Task: estimate the DFT-PBEsol result for tetragonal AgCo (space group P4mm, tetragonal).
Answer: volume per atom 14 Å³ per atom

Task: estimate the DFT-PBE result for monoclinic ordered Cd0.25Zn0.75O (space group Cm, monoclinic) (P = 8 GPa).
Answer: volume per atom 13 Å³ per atom

In experiments on Fe5Si3 (P63/mcm), the volume is 11.58 Å³/atom (diffraction).
Task: estimate the CHGNet 0.3.0 (machine-learned potential) result for xifengite (Fe5Si3).
Answer: volume per atom 11 Å³ per atom

Task: estimate the DFT-PBEsol result for SnGePbSiO8 (space group Imm2).
Answer: volume per atom 11 Å³ per atom

As measured, TlNa (Fd-3m) has a volume of 26.19 Å³/atom (diffraction).
Task: estimate the optB86b-vdW result for Zintl phase TlNa.
Answer: volume per atom 27 Å³ per atom

Q: What does DFT-PBEsol give for orthorhombic VWC2 (space group Pmm2, orthorhombic)?
A: The volume per atom is 10 Å³ per atom.

Q: What does PBE+U give for orthorhombic Sb2Fe2Ga2O9 (space group Pbam, orthorhombic)?
A: The volume per atom is 14 Å³ per atom.

Q: What does DFT-PBE give for orthorhombic Hg2Ag3Zr3 (space group Pmm2, orthorhombic) (P = 8 GPa)?
A: The volume per atom is 19 Å³ per atom.

Q: What does MACE-MPA-0 (machine-learned potential) give for Al4B4P5As3 (space group P3m1)?
A: The volume per atom is 17 Å³ per atom.

Task: estimate the PET-OMat-S (machine-learned potential) result for hexagonal InCu4 (space group P-6m2, hexagonal).
Answer: volume per atom 14 Å³ per atom

Task: estimate the DFT-PBE result for tetragonal Cr2WMoPb4O12 (space group I4/mmm, tetragonal) (remark: not the ground state; doubtful).
Answer: volume per atom 13 Å³ per atom

As measured, unstrained NbO2 (I41/a) has a volume of 11.69 Å³/atom (diffraction).
Task: estimate the PET-MAD-S 1.6 (machine-learned potential) result for tetragonal NbO2 (space group I41/amd, tetragonal) (uniaxial strain ε = +1% along [110]).
Answer: volume per atom 12 Å³ per atom